Crystal	Space group	Case	experimental value	Functional	Remark	ω_max(Γ) [1/cm]
ilmenite nickel titanate	-	+1.5% uniaxial strain parallel to [1-100]	unstrained NiTiO3 (R-3): highest zone-centre phonon = 705 cm⁻¹ (powder, Raman spectroscopy)	rigid-ion Morse (force field)	not the ground state; without LO-TO splitting	798
scandium tin telluride (ScSnTe)	P4/nmm, #129	at 1 GPa	-	PET-OMat-S (machine-learned potential)	without LO-TO splitting	196
TaAuAl intermetallic	P6_3/mmc, #194	-	-	HSE12	without LO-TO splitting	335
MnFeZn4 intermetallic	P4/mmm, #123	under uniaxial strain of +1.6% in the [100] direction, other dimensions fixed	-	PBEsol	without LO-TO splitting	246
tin silicide (SnSi7)	Cm, #8	+0.8% (001) biaxial strain	-	HSE06	without LO-TO splitting	509
Al4P3As	Amm2, #38	-4.5% (010) biaxial strain	-	PBEsol	without LO-TO splitting	460
cadmium zirconate	Pnma, #62	using the CaZrO3 cell parameters	-	PBEsol	without LO-TO splitting	726
Ti3N	P6322	-	-	PET-OMat-S (machine-learned potential)	without LO-TO splitting	580
zirconium indium antimonide (ZrInSb2)	Amm2, #38	-	-	PBEsol	without LO-TO splitting	190
Ba2HFI2	P-4m2, #115	-	-	r²SCAN	without LO-TO splitting	777
beryllium mercury zinc selenide (BeHg2Zn2Se5)	I-4m2, #119	under uniaxial strain of +2.4% in the [100] direction, other dimensions fixed	-	HSE06	without LO-TO splitting	467
rubidium gold silver selenide (Rb2AuAgSe2)	C2/m, #12	-	-	PBEsol	without LO-TO splitting	263
GaAlPSb	R3m	-	-	PET-MAD-S 1.6 (machine-learned potential)	without LO-TO splitting	371
dimanganese boride	I4/mcm, #140	-	-	PBEsol	without LO-TO splitting	636
tantalum niobium boride (Ta2NbB4)	Immm, #71	-	-	SevenNet-l3i5 (machine-learned potential)	without LO-TO splitting	741
Ti4Cr intermetallic	I4/m, #87	-3% (001) biaxial strain	-	CHGNet 0.3.0 (machine-learned potential)	without LO-TO splitting	189
CrMo2Co6Zn3 intermetallic	Cmmm, #65	-	-	SevenNet-l3i5 (machine-learned potential)	without LO-TO splitting	266
strontium silver zinc silicide (SrAgZnSi2)	I-4m2, #119	-	-	HSE06	without LO-TO splitting	414
molybdenum tungsten selenide (Mo2WSe6)	Cm, #8	-	-	r²SCAN+D3(BJ)	without LO-TO splitting	346
Hg2Cd4S4TeSe	P1, #1	+3% (001) biaxial strain	-	r²SCAN	without LO-TO splitting	269
K3F2Br	Immm	+3% uniaxial strain along [100]	-	SG4	without LO-TO splitting	214
titanium tin carbide (Ti3SnC)	Pm-3m, #221	-	-	PET-OMat-S (machine-learned potential)	without LO-TO splitting	614
ZrNbRu2 intermetallic	P4/mmm, #123	-	-	PBEsol	without LO-TO splitting	232
Ga2In2PAs3	R3m, #160	at 1 GPa	-	PBEsol	without LO-TO splitting	324
silica	P6_322, #182	+1.6% uniaxial strain parallel to [0001]	unstrained SiO2 (rutile (stishovite), P42/mnm): highest zone-centre phonon = 967 cm⁻¹ (Raman scattering)	Vashishta (force field)	without LO-TO splitting	575
K2RbCsOI2	I4mm, #107	-	-	PET-MAD-S 1.6 (machine-learned potential)	without LO-TO splitting	259
YNbN2	P63/mmc	+1.5% biaxial strain in the (0001) plane	-	HISS	without LO-TO splitting	709
Ca2NI	P6_3/mmc, #194	+2% (10-10) biaxial strain	-	r²SCAN+D3(BJ)-ATM	without LO-TO splitting	468
GeSi4C5	I-4, #82	-	-	GFN1-xTB (tight binding)	without LO-TO splitting	738
open-framework silicon (Si24)	-	+0.8% uniaxial strain parallel to [010]	unstrained Si (Fd-3m): highest zone-centre phonon = 520 cm⁻¹ (Raman scattering)	SevenNet-l3i5 (machine-learned potential)	without LO-TO splitting	436
VCr2 intermetallic	Fd-3m, #227	-	-	PBEsol	without LO-TO splitting	475
PdCu intermetallic	C2/m, #12	-	-	r²SCAN	without LO-TO splitting	242